Simulation summary

calcium fluoride (space group Fm-3m, No. 225), at 2 GPa; PBE; directional harmonic mean hole mass ⟨1/m_h*⟩⁻¹: 1.902 m_0
LiPd2Pb (space group Fm-3m, No. 225); WC; calculated E_g: 0.00 eV
omega-titanium, -0.5% uniaxial strain along [1-100]; PBEsol; volume: 16.4 A^3/atom [measured: unstrained Ti (P63/mmc): volume 17.66 Å³/atom (diffraction)]
3C-silicon carbide, -1% uniaxial strain along [110]; GW (G₀W₀@PBE); calculated E_g: 2.12 eV [measured: unstrained SiC (3C, F-43m): band gap 2.36 eV (300 K)]